{"formula": "TaOTe", "sg": "#31", "case": "at 5 GPa", "xc": "r²SCAN", "calculated band gap [eV]": 0.00}
{"formula": "AgCuO", "sg": "#63", "case": "(100) in-plane biaxial strain of -3%", "xc": "GGA-PBEsol", "calculated band gap [eV]": 0.71}
{"formula": "neodymium oxide bromide (NdOBr)", "sg": "#129", "xc": "HSEsol", "remark": "not the ground state", "calculated band gap [eV]": 4.13}
{"formula": "Ba2NdSbO6", "sg": "R-3", "xc": "GGA-PBEsol", "remark": "doubtful", "calculated band gap [eV]": 0.48}
{"formula": "GeBi2Sb2Te7", "sg": "#164", "xc": "HSE", "remark": "doubtful: the step to a band edge, which was taken from another method's bands, may not hold here", "calculated band gap [eV]": 0.54}
{"formula": "tin(IV) oxide (SnO2)", "sg": "#61", "xc": "HSEsol", "calculated band gap [eV]": 2.90, "lab value": "SnO2 (rutile, P42/mnm): band gap = 3.7 eV (0 K)"}
{"formula": "cubic strontium titanium trioxide", "case": "(001) in-plane biaxial strain of +1%", "xc": "HSE", "calculated band gap [eV]": 3.28, "lab value": "unstrained SrTiO3 (perovskite, Pm-3m): band gap = 3.3 eV"}
{"formula": "2H delafossite copper indium oxide", "case": "(0001) in-plane biaxial strain of +1.2%", "xc": "HSE", "calculated band gap [eV]": 1.47}
{"formula": "antiperovskite Co3ZnN", "case": "ferromagnetic configuration", "xc": "r²SCAN", "calculated band gap [eV]": 0.00}
{"formula": "FeNi3", "sg": "#65", "xc": "revTPSS", "calculated band gap [eV]": 0.00}
{"formula": "Mg3SSeTe", "sg": "#156", "case": "uniaxial strain ε = -0.5% along [11-20]", "xc": "HSE06@PBE", "calculated band gap [eV]": 2.14}
{"formula": "ordered GaTe0.5Se0.5", "sg": "#156", "xc": "GW (G₀W₀@PBE)", "calculated band gap [eV]": 1.06, "lab value": "GaTe0.5Se0.5 (alloy, monoclinic, C2/m): band gap = 1.8 eV (nanostructure, photoluminescence)"}